crystal, symmetry, system, observed, method, remark, magnetization M [μB/atom]
Cu5Co9, "P3m1, No. 156", -0.8% biaxial strain in the (0001) plane, -, GGA-PBEsol, -, 1.01
WReSe3Te, P3m1, -, -, DFT-LDA, -, 0.00
VHfN2, "P4/mmm, No. 123", spins alternating (001) planes, -, GGA-PBEsol, -, 0.00
AlFe2B2 MAB phase, -, -0.5% biaxial strain in the (100) plane, "unstrained AlFe2B2 (orthorhombic AlFe2B2 type, Cmmm): saturation moment per atom = 0.5 μB (powder, SQUID magnetometry)", GGA-PBE, -, 0.52
double perovskite OsCaBa2O6, -, at 12 GPa, -, GGA-PBE, -, 0.18
CuMn2SSe2, "P3m1, No. 156", -, -, GGA-PBE, -, 1.43
ZnCd4Eu, "P-62m, No. 189", -, -, PBE+U, -, 1.21
manganese monotelluride, "Fm-3m, No. 225", spins ferromagnetic, -, TPSS, -, 2.18
BaFeV2O7, Pmn21, -, -, r²SCAN, -, 0.55
CdCoPb2O4, "P4/mmm, No. 123", -, -, r²SCAN, -, 0.25
iron dichloride, "P42/mnm, No. 136", -, "FeCl2 (R-3m): saturation moment per atom = 1.467 μB (single crystal, in a saturating field, 4.2 K, saturation magnetisation above the metamagnetic transition)", PBE+U, not the ground state, 1.33
ordered MnSe0.5Te0.5, "P-6m2, No. 187", -, -, GGA-PBEsol, -, 0.00
Cr2LaSr2O7, "I4mm, No. 107", -, -, r²SCAN, -, 0.42
Co2MgCs3F9, "P63/mmc, No. 194", -, -, PBE+U, -, 0.40
MnSiN2, Pna21, +1% biaxial strain in the (010) plane, -, DFT-LDA, -, 0.00
cubic perovskite FeBaO3, -, -, "saturation moment per atom = 0.7 μB (cubic perovskite, powder, in a saturating field, magnetisation)", GGA-PBE, -, 0.74
PtV3B3, "Cmcm, No. 63", -, -, GGA-PBE, -, 0.00
Hf2EuBaO6, "P4/mmm, No. 123", -, -, GGA-PBEsol, -, 0.70
CsB2VO6, "Pmn21, No. 31", -, -, PBE+U, -, 0.00
Ni2CoFeB2, "Fmm2, No. 42", +1.5% shear strain between [100] and [010], -, DFT-LDA, -, 0.57
CoNiIn5Sn, P4mm, at 1.5 GPa, -, GGA-PBEsol, -, 0.06
HFeO2, "Cmcm, No. 63", -, -, r²SCAN, not the ground state, 1.24
ZnCoFeSi, "F-43m, No. 216", at 6 GPa, -, GGA-PBE, -, 0.87
1T-chromium diselenide, -, -, -, DFT-LDA, -, 0.70